Y2Co3Al9 (Cmcm) by PBE → cell length a 12.73 Å, b lattice parameter 7.461 Å, c 9.326 Å [observed: a = 12.74, b = 7.463, c = 9.321 Å (diffraction, on the paper's own axes)]